Simulation summary

crystal & space group & case & observed & method & remark & result \\
\hline
GaAlSSe2 & Cc & (010) surface, 23.0 Å film & - & HSE06 & - & surface energy 0.33 J/m² \\
Zr₄Ta₂Si₃C₂ & #5 & - & - & BEEF-vdW & - & volume 17.0 Å³ per atom \\
Mg₂Pb₃Se₃S₂ & #44 & - & - & PBEsol & - & onset of strong absorption (10 per μm) 1.829 eV; reflectance at 589 nm 46.36 %; refractive index at 589 nm 5.050; extinction coefficient at 589 nm 1.028; refractive index at 193 nm 1.676; extinction coefficient at 193 nm 1.884 \\
huanzalaite (magnesium tungsten oxide) & - & Na(Mg) defect, 1 in 4 & undoped MgWO4 (P2/c): band gap = 4.95 eV (77 K, excitation threshold of thermally stimulated luminescence) & vdW-DF2 & - & computed widest gap near the Fermi level 3.324 eV; computed gap between filled and empty levels 0.188 eV \\
ScZrGe (001) surface & #129 & 7.5 Å film & - & HISS & - & density of states within about 0.2 eV of the Fermi level 0.262 states/eV per atom \\
B2 cobalt monosilicide & - & Zn(Si) defect, 1 in 16 & - & OFR2 & - & density of states within about 0.4 eV of the Fermi level 0.526 states/eV per atom; spin polarisation near the Fermi level -49.57 %; net spin moment of the cell 12.38 μB; largest spin moment on one atom 0.772 μB \\
SrGaAlSe4 & P4/nbm & (100) surface, 15.3 Å film & - & LDA & - & ionization potential 6.24 eV \\
Cu₁₂AlSn₃ & #187 & - & - & LDA & doubtful: it includes the strain energy of another functional's geometry & energy of mixing from Cu3Sn and Cu3Al in the P63/mmc structure 15.52 meV/atom \\
Lu₅Tl₃ & #193 & neutral Oᵢ defect, 32-atom cell & - & r²SCAN & - & largest shift of a host atom 0.158 Å \\
FrNa₂Bi & #59 & - & - & HSE06 & doubtful: the gap is so narrow that the bands may be crossed or inverted & computed smallest direct gap 0.191 eV \\
HfTiBi & #62 & neutral v(Bi) defect, 24-atom cell & - & SOGGA11 & - & density of states within about 0.4 eV of the Fermi level 0.930 states/eV per atom \\
Mg₃Zr₄ (0001) surface & #176 & 9.9 Å film & - & rev-vdW-DF2 & - & work function 4.15 eV \\
Nb₂CuC & #194 & Mn(Nb) defect, 1 in 16 & - & r2SCAN+SOC & - & density of states within about 0.4 eV of the Fermi level 0.601 states/eV per atom \\
Ir2Co8NiPt & C2 & - & - & PBEsol & - & net magnetic moment 1.18 μB per atom \\
BeCd₄Te₅ (100) surface & #44 & 6.7 Å film & - & HSE06 & - & ionization potential 5.79 eV \\
Ti2Pt3Zn & C2/m & (100) surface, 8.2 Å film & - & SOGGA & - & work function 4.17 eV \\